Q: What does r²SCAN give for NaBa$_4$Ga$_2$B$_8$O$_{18}$Br$_3$ (space group No. 102)?
A: The static relative permittivity is 7.7.

Task: estimate the PBEsol, with independent particles result for Ta2MoCN2 (space group P3m1, no. 156) (gap: HSE06, wavelength: 365, period: 100, width: 30, height: 150).
Answer: n (film, λ = 365 nm) 3.96 and imaginary part of the film's refractive index at 365 nm 2.36

Q: What does DD-r2SCANH with spin-orbit coupling give for Y$_2$W$_3$O$_{12}$ (yttrium tungstate) (space group No. 32)?
A: The calculated band-gap energy is 7.44 eV.

Q: What does r2SCAN with the coupling to phonons give for Cu$_4$Ge (space group No. 87)?
A: The r2SCAN electronic specific heat coefficient γ, including any spin-orbit correction is 4.00 mJ/(mol K²).

Q: What does r²SCAN give for KZn4ScO6 (space group R-3m)?
A: The calculated band-gap energy is 2.17 eV.

Task: estimate the r2SCAN+rVV10 result for InGaSe$_3$ (space group No. 160).
Answer: crystallographic density D$_x$ 5.51 g cm⁻³, E$_{hull}$ (compound itself excluded from the hull) 22 meV atom⁻¹ and E$_{coh}$ per atom 3.43 eV atom⁻¹

Q: What does r²SCAN give for Cu3GaTe2I2 (space group P-4m2)?
A: The calculated direct band gap is 0.56 eV.

Q: What does r²SCAN give for TmTa5B12 (space group P6/mmm)?
A: The ΔH$_f$ is -0.74 eV atom⁻¹.

Q: What does r²SCAN give for NaAlTe$_2$ (space group No. 2)?
A: The shear modulus is 10 GPa and the Young's modulus E is 25 GPa.

Task: estimate the r²SCAN result for Ho$_2$Mg$_3$Ga$_6$Al$_9$ (space group No. 166).
Answer: volume 18.0 Å^3/atom

Q: What does r²SCAN give for CaAl$_2$O$_4$ (monocalcium aluminate) (space group No. 82)?
A: The ΔH$_f$ is -3.25 eV atom⁻¹.
When CaAl2O4 (P21/c) is measured, the formation enthalpy is -2326.3 kJ/mol (298.15 K).

Task: estimate the r²SCAN result for rutile-type chromium dioxide.
Answer: ΔH$_f$ -2.18 eV atom⁻¹
In experiments on CrO2 (P42/mnm), the formation enthalpy is -598 kJ/mol (298 K).

Task: estimate the PBEsol result for PtIr$_2$O$_6$ (space group No. 136).
Answer: volume 10.6 Å^3/atom

Q: What does Boltzmann equation in r2SCAN give for TiSnO$_4$ (space group No. 35) (temperature: 300)?
A: The Tr(κ$_L$)/3 (r2SCAN, T = 300 K) is 13.1 W/m·K, the smallest principal value of the lattice thermal conductivity tensor at room temperature from the Boltzmann transport equation with r²SCAN is 8.95 W/m·K, the κ$_L$,max/κ$_L$,min at room temperature (r2SCAN, BTE) is 1.94, the average frequency-normalised phonon linewidth at room temperature (Boltzmann transport, r2SCAN) is 3.20 % and the proportion of κ$_L$ due to wave-like phonon tunnelling at room temperature (Boltzmann equation, r2SCAN) is 4.00 %.

Q: What does r2SCAN+rVV10 give for the (11-20) surface of ZnInAsTe (space group R3m)?
A: The valence band maximum below the vacuum level is 5.26 eV.

Task: estimate the HSEsol result for Sr3Pb2Ti6SnO18 (space group Amm2).
Answer: ΔH$_f$ -2.91 eV atom⁻¹

Task: estimate the r²SCAN result for Mg6NbO8 (space group Cmmm).
Answer: magnetic moment 0.00 μ_B/atom

Task: estimate the r2SCAN+rVV10 result for Ag$_2$GaNbO$_2$(AsO$_4$)$_2$ (201) (space group No. 33) (remark: may be polar).
Answer: specific surface energy 0.96 J/m²

Task: estimate the r2SCAN+rVV10 result for ordered AgCu$_2$TaTe$_{0.5}$Se$_{3.5}$ (space group No. 8).
Answer: bulk modulus 34 GPa

Task: estimate the MPB, on r2SCAN with the gap of HSE06 result for BiNbO4 (space group P-1).
Answer: min. pitch of two adjacent waveguides operating at 450 nm 531 nm

Q: What does HSE06 give for SrY2O4 (space group Pnma)?
A: The calculated direct band gap is 5.30 eV.
In experiments on it, the band gap is 6.1 eV (vacuum-ultraviolet reflectance).

Q: What does r2SCAN, from the optical spectrum give for AgCd$_7$Ga$_{27}$Al$_5$N$_{32}$ (space group No. 156) (wavelength: 555, thickness: 200)?
A: The conduction-electron plasma energy is 2.21 eV.

Q: What does r²SCAN give for Cs$_6$K$_4$Pd$_3$Pt$_2$C$_{10}$ (space group No. 1) (temperature: 300)?
A: The κ$_{ph}$ ∥ c (300 K, BTE, r2SCAN) is 5.97 W/m·K.

Task: estimate the r2SCAN+rVV10 result for YScO$_2$(O$_2$) (space group No. 8).
Answer: crystallographic density D$_x$ 4.71 g cm⁻³, E$_{hull}$ (compound itself excluded from the hull) 65 meV atom⁻¹ and E$_{coh}$ per atom 6.53 eV atom⁻¹